DFT results

DFT-r2SCAN predicts that Y2Cu5Al5 (space group Pmmm) has a volume of 16.0 Å³ per atom. DFT-r2SCAN gives La3Ni2Zn (space group P21/c, monoclinic) a volume of 23.1 Å³ per atom. r²SCAN+rVV10 gives Cl3La3Pd (space group I4132, cubic) a volume of 29.9 Å³ per atom. r²SCAN+U+rVV10 gives O3PbTi (space group R-3, rhombohedral) a volume of 15.3 Å³ per atom. When O3PbTi (P4mm) is measured, the volume is 12.62 Å³/atom (298 K, diffraction). r²SCAN+rVV10 predicts that BaCuTe3Y (space group Cmcm, orthorhombic) has a volume of 31.0 Å³ per atom. Experiment gives BaCuTe3Y (Cmcm) a volume of 30.44 Å³/atom (diffraction). DFT-r2SCAN predicts that Au3GaK3 (space group C2/m, monoclinic) has a volume of 28.8 Å³ per atom. DFT-r2SCAN predicts that NaGdHgF6 (space group P3) has a volume of 12.7 Å³ per atom. DFT-r2SCAN predicts that Li14ZnNb14O42 (space group R3) (no spin) has a volume of 11.0 Å³ per atom. DFT-r2SCAN predicts that La7LuNb24O72 (space group P1, triclinic) (NSP calculation) has a volume of 14.0 Å³ per atom. r²SCAN+rVV10 gives GaIn26P27 (space group F-43m, cubic) a volume of 25.3 Å³ per atom. r²SCAN+rVV10 predicts that TlCa2Cl5 (space group Cmcm) has a volume of 28.5 Å³ per atom. DFT-r2SCAN predicts that AuPt3 (space group R-3m, rhombohedral) has a volume of 15.8 Å³ per atom. DFT-r2SCAN gives Ga4MnO8 (space group C2/m, monoclinic) a volume of 10.8 Å³ per atom. r²SCAN+U gives Sr7Cu16TiO24 (space group C2) a volume of 13.1 Å³ per atom. DFT-r2SCAN gives ErRhP (space group Pnma) a volume of 16.6 Å³ per atom. HSEsol gives SiCH4Br (space group Pbca, orthorhombic) a volume of 14.8 Å³ per atom. Measurements on it find a volume of 14.41 Å³/atom (195 K, diffraction). DFT-r2SCAN gives Ac2As3H3O9 (space group Pnma, orthorhombic) a volume of 14.4 Å³ per atom. r²SCAN+rVV10 predicts that AsGaSZn (space group R3m, rhombohedral) has a volume of 21.0 Å³ per atom. DFT-r2SCAN predicts that NZP-type CsHf2O12P3 has a volume of 14.7 Å³ per atom. DFT-r2SCAN predicts that AlCa2Cu3Ge4 (space group P-4m2, tetragonal) has a volume of 17.7 Å³ per atom. DFT-r2SCAN gives Au6TbZn6 (space group Immm, orthorhombic) a volume of 16.7 Å³ per atom. DFT-r2SCAN gives SrRh2B2 (space group Fddd) a volume of 15.1 Å³ per atom. Experimentally, SrRh2B2 (Fddd) has a volume of 15.02 Å³/atom (diffraction). DFT-r2SCAN gives AsCuGeS (space group I212121, orthorhombic) a volume of 20.1 Å³ per atom. r²SCAN+U predicts that O4Ti2V (space group C2/c, monoclinic) has a volume of 11.3 Å³ per atom. vdW-DF3-opt2 predicts that ScTe2 (space group P-3m1) has a volume of 29.2 Å³ per atom. DFT-HSE06 gives weberite-type La3O7Ta a volume of 15.0 Å³ per atom. r²SCAN+rVV10 gives BiCaScSe4 (space group P2/m, monoclinic) a volume of 26.5 Å³ per atom. DFT-r2SCAN predicts that Cu4La3 (space group Immm, orthorhombic) has a volume of 23.2 Å³ per atom. DFT-r2SCAN predicts that rhombohedral Cr2Se3 has a volume of 20.5 Å³ per atom. Experimentally, Cr2Se3 (R-3) has a volume of 19.49 Å³/atom (diffraction). r²SCAN+D4 gives BiTe3Zr4 (space group P-6m2, hexagonal) a volume of 24.4 Å³ per atom. HSE06+D3 gives CdGa4Sb4S (space group Cm) a volume of 27.0 Å³ per atom. r²SCAN+rVV10 gives O7W2Y2 (space group Cm, monoclinic) a volume of 11.9 Å³ per atom.